Simulation summary

Ti₄MoRu₃ (#123); DFT-PBEsol; volume: 14.4 Å³/atom
CaZnC₂N₄ (#166), m/n superlattice, m = 2, n = 2; OFR2; computed band gap: 2.72 eV
MgZnO₂ (#141), external pressure of 7.5 GPa; TPSSh; computed smallest direct gap: 4.468 eV; vs experimental value: MgZnO2 (alloy, P63mc): band gap 4.5 eV (film)
Sc₂Au₃In₂ (#166); N12; volume: 20.8 Å³/atom
Ca2Co2BSi (Immm), -1% biaxial strain in the (100) plane; DFT (r2SCAN); density of states within about 0.2 eV of the Fermi level: 0.466 states/eV per atom; energy relative to the unstrained cell: 1.513 meV/atom; mean in-plane stress, positive in tension: -1.506 GPa
MgZnCdHgSe4 (I-4); DFT (r2SCAN); energy of formation: -0.82 eV/atom
CdMgS2 (R3m); r2SCAN+SOC; computed band gap: 2.24 eV
ZnSb2Se (R3m); PBEsol+D3; lowest optical phonon at the zone centre (negative if imaginary): 34.38 cm⁻¹
LaGa3Al4 (P4/mmm); hybrid DFT (HSE06); computed band gap: 0.00 eV
SrGaPO (#156); TM; mean electron mass: 0.30 m_e
Al₂GeSe (#122); DFT-PBEsol; mean electron mass: 0.33 m_e
BaAg₂Br₈ (#97); hybrid DFT (HSE06) (remark: doubtful: the run may have ended in a false, metastable or unconverged electronic or spin state); computed smallest direct gap: 0.170 eV